1. CdSnSiGeO7 in P1, under biaxial strain of -2% in the (001) plane: GGA-PBE length of lattice vector a 4.715 Å, length of lattice vector b 5.436 Å, lattice parameter c 5.713 Å, density 5.273 g/cm3, average nearest-neighbor distance 1.764 Å, shortest bond length from O to its first coordination sphere 1.615 Å
2. Na4SrTe2F2 in P4/mmm: PBE+D3(BJ) length of lattice vector a 4.560 Å, lattice parameter c 12.86 Å, density 2.935 g/cm3, average nearest-neighbor distance 2.618 Å
3. rutile GeO2: GGA-PBEsol length of lattice vector a 4.428 Å, lattice parameter c 2.884 Å, density 6.144 g/cm3, average nearest-neighbor distance 1.884 Å [experimental value: a = 4.395, c = 2.86 Å (X-ray diffraction), density = 6.2777 g/cm³ (rutile, 298 K, X-ray density)]
4. Li2GaAlO4 in C2221, under biaxial strain of -2% in the (001) plane: GGA-PBE length of lattice vector a 7.308 Å, length of lattice vector b 7.377 Å, lattice parameter c 6.474 Å, density 3.322 g/cm3, average nearest-neighbor distance 1.828 Å, shortest bond length from Li to its first coordination sphere 1.942 Å
5. In5Sb4As in R3m: GGA-PBEsol length of lattice vector a 4.553 Å, lattice parameter c 55.73 Å, density 5.656 g/cm3, average nearest-neighbor distance 2.765 Å, shortest bond length from As to its first coordination sphere 2.643 Å, longest As–X distance (X = first-shell neighbor) 2.732 Å
6. GaTaCGe in P3m1: GGA-PBE length of lattice vector a 3.348 Å, lattice parameter c 14.42 Å, density 7.954 g/cm3, average nearest-neighbor distance 2.219 Å, longest Ga–X distance (X = first-shell neighbor) 2.644 Å
7. Sn2SiGeO8 in Immm, under biaxial strain of +1% in the (001) plane: GGA-PBE length of lattice vector a 6.128 Å, length of lattice vector b 6.498 Å, lattice parameter c 6.551 Å, density 5.934 g/cm3, average nearest-neighbor distance 1.896 Å, shortest bond length from Ge to its first coordination sphere 1.877 Å
8. anti-CdCl2-type Cs2O: r2SCAN meta-GGA length of lattice vector a 4.188 Å, lattice parameter c 20.28 Å, density 4.559 g/cm3, average nearest-neighbor distance 2.850 Å, minimum Cs–neighbor distance d_min 2.850 Å [experimental value: a = 4.256, c = 18.99 Å (X-ray powder diffraction), density = 4.65 g/cm³]
9. Au4PbSnP4 in Amm2, external pressure of 1 GPa: GGA-PBE length of lattice vector a 11.29 Å, length of lattice vector b 3.258 Å, lattice parameter c 11.48 Å, density 9.733 g/cm3, average nearest-neighbor distance 2.403 Å, shortest bond length from Sn to its first coordination sphere 2.863 Å
10. FePtPd2Ni4 in Pmm2, -0.5% biaxial strain in the (010) plane: GGA-PBEsol length of lattice vector a 3.675 Å, length of lattice vector b 3.733 Å, lattice parameter c 7.124 Å, density 11.87 g/cm3, average nearest-neighbor distance 2.490 Å, shortest bond length from Pt to its first coordination sphere 2.597 Å
11. Rb2As3 in Fmmm: GGA-PBE length of lattice vector a 9.323 Å, length of lattice vector b 10.29 Å, lattice parameter c 15.52 Å, density 3.530 g/cm3, average nearest-neighbor distance 2.919 Å
12. PtPdNi2Si4 in Pm, under biaxial strain of +1.2% in the (100) plane: GGA-PBEsol length of lattice vector a 5.284 Å, length of lattice vector b 3.472 Å, lattice parameter c 11.75 Å, density 8.181 g/cm3, average nearest-neighbor distance 2.338 Å, shortest bond length from Pt to its first coordination sphere 2.408 Å
13. Ni3Cu2Al5 in P4/mmm, +3% uniaxial strain along [110]: GGA-PBE length of lattice vector a 2.961 Å, lattice parameter c 14.49 Å, density 5.725 g/cm3, average nearest-neighbor distance 2.508 Å, shortest bond length from Cu to its first coordination sphere 2.569 Å, longest Cu–X distance (X = first-shell neighbor) 2.961 Å
14. TiMo3 in R-3m: GGA-PBEsol length of lattice vector a 8.763 Å, lattice parameter c 2.757 Å, density 9.123 g/cm3, average nearest-neighbor distance 2.691 Å
15. Sn2CO2 in I-4m2, external pressure of 1.5 GPa: GGA-PBEsol length of lattice vector a 3.473 Å, lattice parameter c 11.61 Å, density 6.677 g/cm3, average nearest-neighbor distance 2.030 Å, shortest bond length from O to its first coordination sphere 2.002 Å, longest O–X distance (X = first-shell neighbor) 2.002 Å
16. VSnS2Se2 in P3m1, under biaxial strain of -1.6% in the (0001) plane: PBE+D3(BJ) length of lattice vector a 3.498 Å, lattice parameter c 11.71 Å, density 5.244 g/cm3, average nearest-neighbor distance 2.507 Å, shortest bond length from Se to its first coordination sphere 2.546 Å, longest Se–X distance (X = first-shell neighbor) 2.642 Å
17. W2V2Se3Te5 in P3m1, FM: rev-vdW-DF2 length of lattice vector a 3.465 Å, lattice parameter c 26.93 Å, density 7.973 g/cm3, average nearest-neighbor distance 2.620 Å
18. MgGeF4 in Pmn21: rev-vdW-DF2 length of lattice vector a 3.652 Å, length of lattice vector b 6.039 Å, lattice parameter c 6.450 Å, density 4.038 g/cm3, average nearest-neighbor distance 2.008 Å
19. ScNbH2 in Pmmm, uniaxial strain ε = +1.6% along [100]: GGA-PBE length of lattice vector a 3.118 Å, length of lattice vector b 3.082 Å, lattice parameter c 4.893 Å, density 4.940 g/cm3, average nearest-neighbor distance 1.955 Å, shortest bond length from Nb to its first coordination sphere 1.934 Å
20. KNaTaNbO6 in Pmmm: GGA-PBEsol length of lattice vector a 3.966 Å, length of lattice vector b 5.610 Å, lattice parameter c 5.612 Å, density 5.744 g/cm3, average nearest-neighbor distance 2.146 Å, shortest bond length from Ta to its first coordination sphere 1.983 Å
21. Ta3W3N4 in P4mm, +0.75% uniaxial strain along [001]: r2SCAN meta-GGA length of lattice vector a 3.025 Å, lattice parameter c 12.83 Å, density 16.27 g/cm3, average nearest-neighbor distance 2.188 Å, shortest bond length from W to its first coordination sphere 2.174 Å, longest W–X distance (X = first-shell neighbor) 2.301 Å
22. TiWC in P3m1, external pressure of 2.5 GPa: GGA-PBEsol length of lattice vector a 2.974 Å, lattice parameter c 4.777 Å, density 11.06 g/cm3, average nearest-neighbor distance 2.099 Å, shortest bond length from W to its first coordination sphere 2.114 Å, longest W–X distance (X = first-shell neighbor) 2.114 Å
23. In3AlN4 in Pm, under biaxial strain of +3% in the (001) plane: r2SCAN meta-GGA length of lattice vector a 5.724 Å, length of lattice vector b 3.520 Å, lattice parameter c 5.835 Å, density 6.038 g/cm3, average nearest-neighbor distance 2.043 Å, shortest bond length from N to its first coordination sphere 1.907 Å
24. Mn2TeO6 in P42/mnm, -1% uniaxial strain along [110]: GGA-PBEsol length of lattice vector a 4.539 Å, lattice parameter c 9.116 Å, density 5.897 g/cm3, average nearest-neighbor distance 1.925 Å, shortest bond length from Mn to its first coordination sphere 1.902 Å, longest Mn–X distance (X = first-shell neighbor) 1.948 Å [experimental value: unstrained Mn2TeO6 (trirutile, P42/mnm): a = 4.608, c = 9.114 Å (powder, X-ray diffraction), density = 5.72 g/cm³ (powder, X-ray density)]